{"compound": "Si2GeO6", "space_group": "C2", "system": "+2.4% biaxial strain in the (001) plane", "method": "rigid-ion Morse (force field)", "E_strained − E_unstrained [meV atom⁻¹]": 3.478, "average in-plane stress (σxx + σyy)/2 (tensile > 0) [GPa]": 1.672}
{"compound": "Hf2Ni2Si3Ta", "space_group": "Cm", "method": "PBEsol", "average volume per atom [Å³ per atom]": 14}
{"compound": "AgCl6Cs2Ga", "space_group": "P-3m1", "method": "SCAN", "conduction-band effective mass [m0]": 0.79}
{"compound": "C6DyFe12", "space_group": "R-3m", "method": "PBE", "average volume per atom [Å³ per atom]": 9}
{"compound": "IInTe", "space_group": "P2_1/c", "method": "PBE+D3(BJ)", "mass per unit volume [g/cc]": 5.842, "average nearest-neighbor distance ⟨dNN⟩ [Å]": 2.890, "a-axis length [Å]": 7.465, "lattice constant b [Å]": 8.115, "c [Å]": 7.608, "conventional-cell β [degrees]": 114.3, "lab value": "density 5.07 g/cm³ (monoclinic, experimental density, not X-ray), a = 8.076, b = 7.731, c = 8.407 Å (on the paper's own axes)"}
{"compound": "ordered AlAs0.5Sb0.5", "space_group": "P-4m2", "method": "rSCAN", "average volume per atom [Å³ per atom]": 26}
{"compound": "Ge2N4Si", "space_group": "Pm", "system": "uniaxial [010] strain of -1%", "method": "HSE06@PBE", "calculated direct band gap [eV]": 4.748}
{"compound": "KNaH2", "space_group": "P4/mmm", "system": "+4.5% shear strain between [110] and [001]", "method": "LDA", "average high-frequency dielectric constant": 3.242, "directionally averaged long-wavelength refractive index": 1.801}